First-principles data

CoNi5O6 (space group P-3m1), +2.4% biaxial strain in the (0001) plane, other dimensions held / SCAN / net magnetization: 0.08 μB per atom
FeCo2Ni3 (space group C2/m), at p = 5 GPa / LDA / net magnetization: 1.26 μB per atom
Fe3Co2Ni7 (space group P-4m2), biaxially strained by -1.2% in the (001) plane / PW91 / net magnetization: 1.34 μB per atom
SrCaRu2O6 (space group I-42m), at p = 12 GPa / GGA-PBE / net magnetization: 0.29 μB per atom
LaBiRu2O6 (space group P4/mmm) / GGA-PBEsol / net magnetization: 0.10 μB per atom
MnNiP (space group P-62m), -1.5% biaxial strain in the (0001) plane / LDA (remark: doubtful) / net magnetization: 0.64 μB per atom
Pt3Fe (space group Cmmm), biaxially strained by +4.5% in the (001) plane, cell otherwise fixed / GGA-PBEsol / net magnetization: 1.03 μB per atom; vs experiment: unstrained Pt3Fe (disordered, Fm-3m): saturation moment per atom 1 μB (disordered by plastic deformation, 24.9 at.% Fe)
MnZn4S5 (space group P3m1), biaxially strained by -1.6% in the (11-20) plane / GGA-PBE / net magnetization: 0.50 μB per atom
Sr2TiRuO6 (space group I4/m), uniaxially strained by -1.5% along [001] / GGA-PBEsol / net magnetization: 0.19 μB per atom
FeCoPtNi (space group Pmmm) / revPBE / net magnetization: 1.44 μB per atom; vs experiment: FeCoPtNi (alloy, Fm-3m): saturation moment per atom 1.452 μB (50 K, isothermal magnetization)
Heusler Co2FeSi / GGA-PBE / net magnetization: 1.37 μB per atom; vs experiment: saturation moment per atom 1.5 μB (Heusler L2_1, low temperature magnetometry)
MnFe2Pd4Ni5 (space group Pmm2) / LDA / net magnetization: 0.41 μB per atom